First-principles data

[GGA-PBEsol] Co2Si3Ge (space group Pn-3m): mean atomic volume = 12.9 Å³/atom
[r²SCAN] AgAlS2 (space group R3m): mean atomic volume = 18.4 Å³/atom; vs lab value: AgAlS2 (P3m1): volume 18.14 Å³/atom (diffraction)
[GGA-PBEsol] LiY2RuO6 (space group C2/m), at 10 gigapascals: mean atomic volume = 10.3 Å³/atom
[r²SCAN+D3(BJ)] MgIn2S4 (space group P6_3mc), +0.5% uniaxial strain parallel to [1-100]: mean atomic volume = 23.3 Å³/atom; vs lab value: unstrained MgIn2S4 (Fd-3m): volume 21.80 Å³/atom (diffraction)
[vdW-DF-C09] HgZnSSe (space group P63mc): mean atomic volume = 24.4 Å³/atom
[HSE] La3Al15Ge5O37 (space group Cc): mean atomic volume = 10.3 Å³/atom
[r²SCAN+rVV10] NbMnRuGa (space group F-43m), (001) biaxial strain, ε = -4.5%: mean atomic volume = 14.6 Å³/atom
[HSE] Hf3ZrPd4Ge4 (space group Pm): mean atomic volume = 16.8 Å³/atom
[r²SCAN] Sr2Nb2O7 (space group C2/m): mean atomic volume = 17.9 Å³/atom; vs lab value: Sr2Nb2O7 (Cmc21): volume 13.58 Å³/atom (diffraction)
[GGA-PBEsol] TiTaNiGe5 (space group P4/mmm): mean atomic volume = 15.3 Å³/atom
[GGA-PBEsol] Al3Sc2In2N7 (space group I4/mmm), +0.75% biaxial strain in the (001) plane: mean atomic volume = 10.6 Å³/atom
[vdW-DF-C09] LuAuO2 (space group R-3m): mean atomic volume = 15.5 Å³/atom